- Mg₂Cd₄SeTe₅ (space group No. 25), neutral Cd vacancy (site 3 of 4), simulation box of 24 atoms: DFT-HSE06 (remark: doubtful: the moment doesn't fit the electron count, so bands are partly filled on this k-mesh) theoretical width of the largest electronic gap close to EF 1.452 eV, theoretical energy of the lowest unoccupied state relative to the highest occupied state 0.000 eV, total spin magnetic moment of the cell 0.750 μ_B, largest local magnetic moment (spin contribution) 0.224 μ_B
- Cd₆S₅Se (space group No. 146), Cd-site Zn (site 1 of 4), substitution level 1/12: M06-2X theoretical width of the largest electronic gap close to EF 4.466 eV, theoretical energy of the lowest unoccupied state relative to the highest occupied state 4.466 eV
- FrZnAs (space group P63/mmc), Hg substituting for Zn, 1 in 8: r2SCAN+D4 theoretical width of the largest electronic gap close to EF 0.240 eV, theoretical energy of the lowest unoccupied state relative to the highest occupied state 0.240 eV
- K₃BiAs₆Se₁₂ (space group No. 147), neutral interstitial H atom, simulation box of 44 atoms: HISS theoretical width of the largest electronic gap close to EF 1.017 eV, theoretical energy of the lowest unoccupied state relative to the highest occupied state 0.969 eV, total spin magnetic moment of the cell 1 μ_B, largest local magnetic moment (spin contribution) 0.265 μ_B
- Zn₄SeTe₃ (space group No. 215), neutral Te self-interstitial, simulation box of 32 atoms: DFT-HSE06 theoretical width of the largest electronic gap close to EF 1.959 eV, theoretical energy of the lowest unoccupied state relative to the highest occupied state 1.959 eV
- MgF₂ (space group No. 60), Mg-site Ag, substitution level 1/8: DD-r2SCANH (remark: doubtful) theoretical width of the largest electronic gap close to EF 7.114 eV; vs measured: undoped MgF2 (P42/mnm): optical gap = 11.8 eV (single crystal, approximate one-photon absorption edge)
- In₇P₄Sb₃ (space group No. 1), neutral Sb on the P site (site 4 of 4), simulation box of 28 atoms: HISS theoretical width of the largest electronic gap close to EF 0.818 eV, theoretical energy of the lowest unoccupied state relative to the highest occupied state 0.818 eV
- ZnO2 (space group Pa-3), Mg substituting for Zn, 6.25% Mg: DD-RSH-CAM theoretical width of the largest electronic gap close to EF 6.702 eV, theoretical energy of the lowest unoccupied state relative to the highest occupied state 6.702 eV; vs measured: ZnO2 (Pa-3): band gap = 4.5 eV (nanostructure, optical measurement)
- akimotoite (MgSiO₃), Mg-site Ga, substitution level 1/14: r2SCAN+rVV10 (remark: doubtful: the cell isn't fully relaxed) theoretical width of the largest electronic gap close to EF 4.213 eV, theoretical energy of the lowest unoccupied state relative to the highest occupied state 1.061 eV; vs measured: undoped MgSiO3 (enstatite, Pbca): band gap = 8.8 eV (300 K, normal-incidence specular reflectance)
- GaAl₄BN₆ (space group No. 143), N-site O (site 1 of 4), substitution level 1/18: DFT-PBEsol theoretical width of the largest electronic gap close to EF 3.392 eV, theoretical energy of the lowest unoccupied state relative to the highest occupied state 0.000 eV
- chalcopyrite CdGeP₂ (space group No. 122): DFT-HSE06 theoretical width of the largest electronic gap close to EF 1.720 eV, theoretical energy of the lowest unoccupied state relative to the highest occupied state 1.720 eV; vs measured: band gap = 1.8 eV
- Cu3Nb2O8 (space group P-1): DFT-HSE06 (remark: not the ground state) theoretical width of the largest electronic gap close to EF 2.930 eV, theoretical energy of the lowest unoccupied state relative to the highest occupied state 2.930 eV, largest local magnetic moment (spin contribution) 0.761 μ_B; vs measured: ordered moment = 0.69 μB (triclinic, polar helicoidal magnetic phase, powder, for Cu, 1.6 K); Cu3Nb2O8 (P-1): band gap = 2.5 eV (film, 145 nm, 295 K, UV-vis absorption edge)
- MgZn4S4Se (space group Imm2), Al substituting for Mg, 1 in 5: DFT-r2SCAN theoretical width of the largest electronic gap close to EF 2.468 eV, theoretical energy of the lowest unoccupied state relative to the highest occupied state 0.000 eV
- CaMg₂Al₂N₄ (space group No. 8), neutral Al vacancy (site 2 of 2), simulation box of 27 atoms: DD-RSH-CAM (remark: doubtful) theoretical width of the largest electronic gap close to EF 1.755 eV
- InGaBP₃ (space group No. 44), neutral In self-interstitial, simulation box of 30 atoms: DFT-HSE06 theoretical width of the largest electronic gap close to EF 0.476 eV, theoretical energy of the lowest unoccupied state relative to the highest occupied state 0.000 eV
- Pt₄S₃Se₅, Pt-site Bi (site 4 of 4) in a sheet, 12.5% Bi doping: DFT-HSE06 (remark: doubtful: a hybrid seldom loses a moment, so this one has probably kept a false state from its start) theoretical width of the largest electronic gap close to EF 0.737 eV, theoretical energy of the lowest unoccupied state relative to the highest occupied state 0.000 eV, total spin magnetic moment of the cell 0.000 μ_B, largest local magnetic moment (spin contribution) 0.000 μ_B